DFT results

Zr2Au4Zn3 in C2/m, #12 / r2SCAN / volume per atom: 17.5 Å³/atom
Fe2Co5Ni5 in C2/m, #12 / EAM (force field) / volume per atom: 11.1 Å³/atom
Nb12AlSi5C6 in P-62m, #189 / PET-OMAD-S (machine-learned potential) / volume per atom: 13.8 Å³/atom
InAl2C in P6_3/mmc, #194 / r2SCAN+D4 / volume per atom: 14.6 Å³/atom
Hg4Zn2S3Te3 in P3m1, #156, under 3 GPa / r2SCAN / volume per atom: 26.9 Å³/atom
Ba2Ir3O8 in C2/m, #12 / r2SCAN / volume per atom: 15.2 Å³/atom
carbon ditelluride in R-3c, #167 / r2SCAN+D3(BJ) / volume per atom: 34.6 Å³/atom
MoCr4Al in F-43m, #216, uniaxial strain ∥ [110]: -0.75% / PBEsol / volume per atom: 12.4 Å³/atom
IrCoNi2Al4 in Amm2 / PBEsol / volume per atom: 12.1 Å³/atom
NbTaGe in I4/mmm, #139 / HSE06 / volume per atom: 17.2 Å³/atom
Ta2GaCl6 in C2/m, #12, -1% biaxial strain parallel to (001) / r2SCAN+rVV10 / volume per atom: 22.7 Å³/atom
PtNi6Au in P4/mmm, #123 / PBEsol / volume per atom: 11.9 Å³/atom
Mg3Al2S6 in R3, #146 / PBEsol / volume per atom: 22.7 Å³/atom
Y3PdNiCuGa3 in P-6 / SevenNet-0 (machine-learned potential) (remark: doubtful: it relaxed to a cell whose proportions differ from the given one's by over 8%) / volume per atom: 19.1 Å³/atom
C10H11NTe in P-1, #2, under 2 GPa / r2SCAN+D4+SOC / volume per atom: 9.3 Å³/atom; vs measured: C10H11NTe (P-1) at ambient pressure: volume = 11.24 Å³/atom (294 K, diffraction)
Cs3Ag2I in P4/mmm, #123, uniaxial strain ∥ [100]: +3% / HSE06 / volume per atom: 49.9 Å³/atom